orthorhombic PtSi (space group Pnma), (010) surface, 3.6 Å film | PBEsol | electronic DOS in a window of about ±0.2 eV centered on the Fermi energy: 0.629 states/eV per atom
PtNiAl2 (space group Pmmm), (110) surface, 4.2 Å film | LDA (VWN) (remark: doubtful) | electronic DOS in a window of about ±0.2 eV centered on the Fermi energy: 0.599 states/eV per atom
Ta2NbN3(10-10) surface (space group P-62c), d_slab = 4.5 Å | PBE | electronic DOS in a window of about ±0.2 eV centered on the Fermi energy: 0.886 states/eV per atom
BaSn5(11-20) surface (space group P6/mmm), d_slab = 5.3 Å | PBEsol (remark: doubtful) | electronic DOS in a window of about ±0.2 eV centered on the Fermi energy: 0.420 states/eV per atom
Lu (space group P63/mmc), (0001) surface, 16.1 Å film | PBEsol+SOC | electronic DOS in a window of about ±0.2 eV centered on the Fermi energy: 1.978 states/eV per atom
tantalum metal, (111) slab, thickness ≈ 10 Å, Ti substituted for the outermost Ta | r2SCAN | electronic DOS in a window of about ±0.2 eV centered on the Fermi energy: 1.339 states/eV per atom
Y4AgHg2In(11-20) surface (space group R-3m), d_slab = 10.3 Å | r2SCAN | electronic DOS in a window of about ±0.2 eV centered on the Fermi energy: 0.917 states/eV per atom
TiNbSi2 (space group Immm) | PW91 | electronic DOS in a window of about ±0.2 eV centered on the Fermi energy: 0.483 states/eV per atom | ⟨v_F⟩: 5.363 10⁵ m/s
gallium antimonide, (100) slab, thickness ≈ 11 Å, P substituted for the outermost Sb | rev-vdW-DF2 | electronic DOS in a window of about ±0.2 eV centered on the Fermi energy: 0.483 states/eV per atom
copper, (001) slab, thickness ≈ 11 Å, Pd substituted for the outermost Cu | PBE | electronic DOS in a window of about ±0.2 eV centered on the Fermi energy: 0.521 states/eV per atom
AuPb2Sn2 (space group Aea2), (100) surface, 10.4 Å film | PBE | electronic DOS in a window of about ±0.2 eV centered on the Fermi energy: 0.489 states/eV per atom
europium(II) oxide, (110) slab, thickness ≈ 9 Å, Y substituted for the outermost Eu | PBEsol (remark: doubtful) | electronic DOS in a window of about ±0.2 eV centered on the Fermi energy: 0.804 states/eV per atom | spin polarisation in the vicinity of the Fermi level: 68.03 %
IrO2 (space group P42/mnm), (001) surface, 8.0 Å film | PBE | electronic DOS in a window of about ±0.2 eV centered on the Fermi energy: 0.870 states/eV per atom
RuCo5(001) surface (space group P2/m), d_slab = 6.2 Å | PBE (remark: doubtful) | electronic DOS in a window of about ±0.2 eV centered on the Fermi energy: 1.372 states/eV per atom
copper(II) oxide(101) surface (space group P42/mmc), d_slab = 5.1 Å | WC | electronic DOS in a window of about ±0.2 eV centered on the Fermi energy: 0.709 states/eV per atom
KYAl8 (space group C2/m) | LDA | electronic DOS in a window of about ±0.2 eV centered on the Fermi energy: 0.290 states/eV per atom
molybdenum, (111) slab, thickness ≈ 8 Å, Nb substituted for the outermost Mo | vdW-DF2 | electronic DOS in a window of about ±0.2 eV centered on the Fermi energy: 0.834 states/eV per atom
Fe2AsI (space group P4mm), 2D form, thickness 1 layer | LDA | electronic DOS in a window of about ±0.2 eV centered on the Fermi energy: 0.583 states/eV per atom | spin polarisation in the vicinity of the Fermi level: 6.61 % | largest local magnetic moment (spin contribution): 2.237 Bohr magnetons
C54 titanium disilicide(001) surface, d_slab = 8.5 Å | r2SCAN | electronic DOS in a window of about ±0.2 eV centered on the Fermi energy: 0.680 states/eV per atom
Rh3Te2(100) surface (space group Cmcm), d_slab = 3.7 Å | PBEsol | electronic DOS in a window of about ±0.2 eV centered on the Fermi energy: 0.763 states/eV per atom
MoP (space group P-6m2), (11-20) surface, 9.7 Å film | LDA | electronic DOS in a window of about ±0.2 eV centered on the Fermi energy: 0.913 states/eV per atom
L21 VMn2Al(110) surface, d_slab = 6.1 Å | PBEsol (remark: doubtful) | electronic DOS in a window of about ±0.2 eV centered on the Fermi energy: 0.953 states/eV per atom | spin polarisation in the vicinity of the Fermi level: -22.45 % | largest local magnetic moment (spin contribution): 2.340 Bohr magnetons
RuNiGe2(100) surface (space group P21), d_slab = 9.4 Å | PBE | electronic DOS in a window of about ±0.2 eV centered on the Fermi energy: 0.571 states/eV per atom
Ni (space group Fm-3m) | LDA | electronic DOS in a window of about ±0.2 eV centered on the Fermi energy: 1.652 states/eV per atom | ⟨v_F⟩: 2.843 10⁵ m/s | spin polarisation in the vicinity of the Fermi level: -78.62 % | largest local magnetic moment (spin contribution): 0.601 Bohr magnetons [experiment: ordered moment = 0.6 μB (for Ni, reduced to saturation at 0 K)]